- Bi2SeS2 (space group Pnma): hybrid DFT (HSE06) theoretical band gap 1.8 eV
- Ga8SbAs7 (space group F-43m): r2SCAN+rVV10 theoretical band gap 0.6 eV
- SrY2Se4 (space group Pnma): hybrid DFT (HSE06) theoretical band gap 2.2 eV
- CuAu-ordered GaAlAs2 (space group P-4m2): HSEsol theoretical band gap 1.8 eV
- Al32AsN31 (space group P-43m): hybrid DFT (HSE06) theoretical band gap 3.0 eV
- MgZrN2 (space group P63/mmc): DFT (r2SCAN) theoretical band gap 0.5 eV
- Sc31AlO32(O2)16 (space group Cm): hybrid DFT (HSE06) theoretical band gap 5.3 eV
- Ba7Ti2Nb4O21 (space group R-3m): hybrid DFT (HSE06) theoretical band gap 4.0 eV
- MgC2Se2O6F6 (space group R-3): HSE06+D3 theoretical band gap 6.4 eV
- ZrTi7N8 (space group Fm-3m): hybrid DFT (HSE06) theoretical band gap 0.0 eV
- Sr4Sn11ReO16 (space group P1): DFT (r2SCAN) theoretical band gap 1.0 eV
- MgPdF6 (space group R-3): evGW0 theoretical band gap 6.5 eV
- Cu2GeTe3 (space group Imm2): hybrid DFT (HSE06) theoretical band gap 0.0 eV
- LaSe2 (space group P2_1/c): hybrid DFT (HSE06) theoretical band gap 0.7 eV [measured: LaSe2 (P21/c): band gap 1.06 eV (film, optical transmission)]
- defect spinel Zn2Ti3O8: hybrid DFT (HSE06) theoretical band gap 4.4 eV
- stannite Cu2CdGeTe4: hybrid DFT (HSE06) theoretical band gap 0.7 eV